First-principles data

hexagonal TiMnPb (P6_3/mmc, no. 194) by MACE-MPA-0 (machine-learned potential) -> softest optical mode frequency at q = 0 (negative if unstable) 37.17 cm⁻¹
Cu3Au-type PtNi3, under biaxial strain of +1.5% in the (001) plane by MEAM (force field) (remark: without LO-TO splitting) -> top zone-centre optical mode 275 cm⁻¹
orthorhombic SrCaHf2O6 (Imm2, no. 44) by HSE03+SOC -> elastic-constant Debye temperature T_D 501.4 K
orthorhombic Sc3AlO (Cmmm, no. 65) by GGA-PBEsol -> bulk modulus 103 GPa
rhombohedral SrAg (R-3m, no. 166) by HSE (remark: without LO-TO splitting) -> top zone-centre optical mode 148 cm⁻¹
trigonal PtAs (P-3m1, no. 164) by r²SCAN -> ρ_ab (phonon-limited, 300 K) 8.043 uOhm cm, e-ph resistivity at room temperature (I ∥ c) 13.93 uOhm cm, EPC constant λ 0.419, conduction-electron mean free path at room temperature 12.09 nm
La2Y2PSbBi2 (P2/m) by r²SCAN -> formation energy per atom -1.38 eV/atom
tetragonal MgZnPb2As4 (I-4, no. 82) by HISS -> cell volume per atom 27.3 Å^3/atom
rhombohedral SiP (silicon phosphide) (R-3m, no. 166) by DFT-LDA -> cell volume per atom 19.3 Å^3/atom [experiment: SiP (Cmc21): volume = 20.64 Å³/atom (293 K, diffraction)]
tetragonal Ga4GeSb2Te (I-42m, no. 121) by MACE-MPA-0 (machine-learned potential) -> bulk modulus 48 GPa
H2AlCoO4 (Cm) by HSE -> calculated band gap 3.86 eV
tetragonal Nb5MoSn2 (P-4m2, no. 115) by GGA-PBEsol (remark: doubtful) -> resistivity ρ at 300 K 172.0 uOhm cm
rhombohedral Zn2BiSbO6 (R-3, no. 148) by r²SCAN -> hole effective mass (harmonic mean over directions) 1.240 m₀
hexagonal LaNi3Cu2 (P6/mmm, no. 191), under biaxial strain of -2.4% in the (0001) plane by HSE (remark: without LO-TO splitting) -> top zone-centre optical mode 285 cm⁻¹
orthorhombic CdZn3Se3Te (Pmm2, no. 25), ε_[010] = +1.2%, uniaxial by PET-OMat-S (machine-learned potential) -> softest optical mode frequency at q = 0 (negative if unstable) 46.04 cm⁻¹
trigonal Ga5AlPAs5 (P3m1, no. 156) by DFT-LDA (remark: doubtful: it includes the strain energy of another functional's geometry) -> formation energy per atom -0.34 eV/atom
Si2CSn (Fmm2) by GGA-PBEsol (remark: without LO-TO splitting) -> top zone-centre optical mode 688 cm⁻¹
CaAg2S2 (I41/amd) by r²SCAN (remark: doubtful) -> hole effective mass (harmonic mean over directions) 0.424 m₀
hexagonal Cu3Sn (P6_3/mmc, no. 194), under biaxial strain of +1.5% in the (11-20) plane by GGA-PBEsol -> strain-induced change in total energy 2.523 meV atom⁻¹, avg. in-plane stress (+ = tension) 2.014 GPa
ScAlTa2O8 (Cmmm) by HSE -> calculated direct gap E_g,dir 4.006 eV
PbS2 (Pnnm) by AFQMC -> cohesive energy of the solid 3.414 eV/atom
monoclinic Y2GeBrCl (C2/m, no. 12) by r²SCAN+D3(BJ) -> formation energy per atom -1.90 eV/atom
Mg4N2ClI (R-3m) by GGA-PBEsol -> formation energy per atom -1.02 eV/atom
Ag2Ga2S3Te (P3m1) by r²SCAN+D3(BJ) -> formation energy per atom -0.13 eV/atom